DFT results

Compound, Space group, Method, E_f [eV atom⁻¹], experiment
sphalerite-type CdTe, -, r²SCAN+rVV10, -0.5, formation enthalpy -101 kJ/mol (metal solution calorimetry)
Zr3Nb2Si3, "P63/mcm, #193", PBE, -0.8, -
CsAuTe2, "P4/mbm, #127", r²SCAN+rVV10, -0.6, -
Li3Ag2FeCl8, C2/m, r²SCAN+U, -1.3, -
TaON, Pmn21, r2SCAN, -2.0, -
Mn2O3(OH), "P21, #4", r²SCAN+U, -1.7, -
filled beta-Mn-type Mo3Ni2N, -, r2SCAN, -0.3, -
Cs2Zn3TeS3, "C2/m, #12", r²SCAN+rVV10, -1.0, -
Co6Ni, "R-3, #148", r2SCAN, 0.0, -
Li3Eu4As3F2, "R3m, #160", r2SCAN, -1.9, -
AgBaF6, "C2/m, #12", r2SCAN, -2.3, -
AuCrF5, "C2/c, #15", r²SCAN+U, -2.1, -
Cu3Hg2S2Cl3, "Imm2, #44", r²SCAN+rVV10, -0.4, -
NaCo2Mn3O8, "C2/m, #12", r2SCAN, -1.8, -
Ac2ZnZrO6, "R-3, #148", HSE06, -3.1, -
Zr2B2Bi, "P-6m2, #187", r2SCAN, -0.7, -
Li2BeF4, "Pbam, #55", r²SCAN0, -3.3, "Li2BeF4 (hexagonal, R-3): formation enthalpy -2272.7 kJ/mol (298 K)"
TaSCl, "R3m, #160", r2SCAN, -1.3, -
Fe3Rh, R-3m, r2SCAN, -0.1, -
PbUBr, "P4/nmm, #129", r²SCAN+rVV10, -0.6, -
Ba3LaAcSb2Se3, R3m, r²SCAN+rVV10, -2.0, -
α-SrAl2O4, -, PBE0, -3.2, "formation enthalpy -3.442 eV/atom (298 K, Barin's thermochemical tables)"
CrNiRh, "Cmcm, #63", r2SCAN, 0.1, -
Mn3Al, "P21, #4", r2SCAN, -0.1, -
CsV2F7, "C2, #5", r²SCAN+U, -3.1, -
Cs3As7, "P21, #4", r²SCAN+rVV10, -0.5, -
EuMg2Sb2, "P-3m1, #164", r2SCAN, -0.9, -
CaHfS3, "Cmcm, #63", rev-vdW-DF2, -1.8, -
Cs2CdCrCl6, "P42/mnm, #136", PBE, -1.5, -
PbHgF6, "Amm2, #38", r2SCAN, -1.8, -
Co4GaS8, "F-43m, #216", r2SCAN, -0.5, -
ZrTi3N5, "Cm, #8", r2SCAN, -1.7, -